DFT results

At the rev-vdW-DF2 level, antimony on the silicon site (Sb_Si) (site 3 of 3) in Ta₂Ti₃Si₃ (Ama2) (1 in 12) (remark: doubtful: it includes the strain energy of another functional's geometry) shows a substitution energy of 1.8 eV.
At the PBEsol level, the (100) face of In₂BSb₃ (Imm2) (4.2 Å film) shows a specific surface energy of 0.4 J/m².
At the PBE+D3(BJ) level, a two-dimensional structure of SnSSe (P-3m1) (1 layer) shows a cleaving energy of 0.3 J/m².
At the PBE level, Au₂Sr (P6/mmm) shows a V/N of 26 Å³/atom. Experimentally, Au2Sr (Imma) has a volume of 24.15 Å³/atom (diffraction).
At the revPBE+D3(BJ) level, Mg3H2Cl4 (I4/mmm) shows a reciprocal of the direction-averaged inverse hole effective mass of 1.210 m_0.
At the PET-OMat-S (machine-learned potential) level, SnSi₂CGe₂ (Cm) shows an E_form of 0.3 eV/atom.
At the r2SCAN level, a neutral Sn-on-Si antisite (next to 1 Si and 3 Sn) in Sn3Si5 (P-43m) (32-atom cell, Sn-rich) shows a formation enthalpy of 0.4 eV.
According to LDA, the (0001) face of Co₂Fe (P-3m1) (18.5 Å film) has a magnetic moment per atom of 1.9 μ_B/atom.
At the LDA level, VHf₃O₈ (C222) shows a largest single-site spin moment (m_max) of 0.927 Bohr magnetons.
At the r²SCAN+rVV10 level, GeBiSbTe4 (Pm) shows a theoretical band gap of 0.3 eV. In the lab, GeBiSbTe4 (trigonal, R-3m) shows a band gap of 0.2 eV.
According to PBE, gold on the lithium site (Au_Li) (next to 6 Ag, 2 Li and 4 Sn) in Sn₂Ag₃Li₃ (Pmmm) (1 in 12) has a N(E) within ~0.4 eV of EF of 0.295 states/eV per atom.
According to HSE06@PBE, arsenic on the phosphorus site (As_P) (next to 2 Al and 2 Ga) in Al₂GaP₃ (Imm2) (1 in 15) has a theoretical widest band gap in the vicinity of the Fermi level of 2.251 eV and a theoretical energy gap between occupied and unoccupied states of 2.251 eV.
According to PBE, the (0001) surface of TaGe2 (P6222) (4.5 Å film) has a N(E) within ~0.2 eV of EF of 0.580 states/eV per atom.
At the PBE level, a two-dimensional structure of GeBi₂Te₄ (R-3m) (1 layer) shows an electron affinity of 4.2 eV.
At the PBE0@PBE level, the (010) face of Si₂GeN₄ (P2₁/m) (5.9 Å film) shows an ionization potential of 7.4 eV.
According to PBEsol, gallium on the silicon site (Ga_Si) (next to 4 Si) in ordered Ge₀.₂₅Si₀.₇₅ (R3m) (under +1% of biaxial strain in the (0001) plane ({111} on the underlying cubic axes), 4.17% Ga) (remark: doubtful) has a c-axis length of 18.97 Å and an average bond length at the dopant site (4 nearest neighbors) of 2.395 Å.
According to PBE, a (100)-oriented film of TiSi (titanium monosilicide) (about 7 Å thick) has a N(E) within ~0.2 eV of EF of 0.724 states/eV per atom.
According to PBEsol, a neutral missing oxygen atom (Va_O) (3-fold site) in Mn₂V₂O₇ (manganese pyrovanadate) (C2/m) (33-atom cell, from the pure elements) has a formation enthalpy of 4.5 eV.
According to r2SCAN, a neutral missing magnesium atom (v_Mg) (site 2 of 2) in Zn₂MgO₃ (R3) (24-atom cell) has a mean radial shift ⟨Δr⟩ of the defect's first neighbours (negative if inward) of 0.241 Å and a largest displacement magnitude among host-lattice atoms of 0.287 Å.
According to r2SCAN, BiSbS₃ (P2₁/m) has a theoretical minimum direct band gap of 0.696 eV.
According to PBEsol, the (11-20) face of Ga₃NAs₂ (P3m1) (3.7 Å film) has a specific surface energy of 0.3 J/m².
According to CHGNet 0.3.0 (machine-learned potential), ordered Al₀.₂₅In₀.₇₅P (P-43m) has a V/N of 24 Å³/atom.
At the PBEsol level, a neutral O interstitial in Rh (Fm-3m) (27-atom cell, from the pure elements) shows a formation enthalpy of 1.8 eV.
According to r2SCAN, the (010) face of Al₄TaTi (Amm2) (7.8 Å film) has a work function φ of 4.4 eV.